First-principles data

PBEsol+SOC predicts that a (001) surface slab of ZrTiSi (ca. 7 Å thick, in the ordered crystal's own setting, outermost Zr sites occupied by V) has a calculated E_gap of 0.00 eV.

HSE06 gives a (100) surface slab of Mg2Ir3Zn6 (ca. 9 Å thick, in the ordered crystal's own setting, outermost Mg sites occupied by In) a calculated E_gap of 0.00 eV.

M08-HX predicts that Cd2HgS3 (Cmc21) has a calculated E_gap of 3.81 eV.

GW (G0W0@r2SCAN) gives a sheet of ScGeBiTe4 (R3m) (1 layer) a calculated E_gap of 1.48 eV.

HSE06+D3 predicts that a freestanding sheet of Cu2SnCl6 (No. 146) (4-layer slab) has a calculated E_gap of 2.23 eV.

HSE06 gives a (10-10) surface slab of PdAuSb2 (t ≈ 15 Å, outermost Sb atoms replaced with Sn) a calculated E_gap of 0.00 eV.

PBEsol gives the (010) surface of Fe3CoNi6 (P21/m) (6.0 Å film) a calculated E_gap of 0.00 eV.

HSE06 gives the (110) Sc4RhPd3 surface (No. 123) (6.8 Å thick film) a calculated E_gap of 0.00 eV.

HISS predicts that the (010) TiBi2 surface (No. 70) (10.1 Å thick film) has a calculated E_gap of 0.00 eV.

HSE06 gives the (10-10) surface of ScMnGe (P-62m) (22.6 Å film) a calculated E_gap of 0.00 eV.

OFR2 gives the (110) surface of Pd8Au2Te (C2/m) (11.6 Å film) a calculated E_gap of 0.00 eV.

HSE03+SOC predicts that a freestanding sheet of germanium(II) telluride (GeTe) (No. 156) (2-layer slab) has a calculated E_gap of 1.02 eV. Experimentally, bulk GeTe (amorphous) has an optical gap of 0.7 eV (298 K, Tauc extrapolation, optical absorption).

HSE06 gives Al5GaN2P3As (No. 8) a calculated E_gap of 0.98 eV.

r²SCAN predicts that the (11-20) surface of K2Pb2AsSb (P3m1) (6.6 Å film) has a calculated E_gap of 0.56 eV.

r²SCAN predicts that the (100) surface of ScZrTi2P2 (I4mm) (5.5 Å film) has a calculated E_gap of 0.00 eV.

HSE06 gives V4MoWNi2 (No. 65) a calculated E_gap of 0.00 eV.

HISS predicts that the (11-20) MgBeZn2Te4 surface (No. 156) (10.6 Å thick film) has a calculated E_gap of 3.23 eV.

PBEsol predicts that the (11-20) TaWMo4Al2 surface (No. 166) (8.9 Å thick film) has a calculated E_gap of 0.00 eV.

revPBE0 predicts that RbCsAu4As2 (No. 22) has a calculated E_gap of 2.23 eV.

r2SCAN+D3(BJ) predicts that Nb3PtS8 (P-3m1) has a calculated E_gap of 0.00 eV.

HSE06 predicts that the (110) surface of Ta2NbRu (Fm-3m) (13.5 Å film) has a calculated E_gap of 0.00 eV.

HSE06 predicts that the (11-20) surface of Sc2ZrN3 (P-3m1) (9.5 Å film) has a calculated E_gap of 0.00 eV.

HSE06 predicts that Ir2CoPt (No. 160) has a calculated E_gap of 0.00 eV.

HSE06 predicts that the (100) Y3Pd surface (No. 62) (10.4 Å thick film) has a calculated E_gap of 0.00 eV. Experiment gives bulk Y3Pd (Pnma) a band gap of 0 eV (metallic, no gap).

HSE06 predicts that the (010) facet of strontium dioxide (SrO2) (No. 15) (3.8 Å thick film) has a calculated E_gap of 4.03 eV.

vdW-DF2 predicts that Zn2GaPN4 (I-4) has a calculated E_gap of 2.59 eV.

optB86b-vdW gives Zr3HfTi2Ge2P (No. 38) a calculated E_gap of 0.00 eV.

HISS gives a (101) surface slab of SrRuGa (ca. 8 Å thick, in the ordered crystal's own setting, outermost Ga sites occupied by Ge) a calculated E_gap of 0.00 eV.

HSE06 predicts that Ag2Cd2Ga2TeSe5 (No. 1) has a calculated E_gap of 1.12 eV.

HSEsol gives the (11-20) BaIr surface (No. 166) (6.5 Å thick film) a calculated E_gap of 0.00 eV.

HSE03 gives the (11-20) TiTaNb2C3 surface (No. 160) (7.8 Å thick film) a calculated E_gap of 0.00 eV.

LDA gives Sc4PAsBiSb (No. 74) a calculated E_gap of 0.00 eV.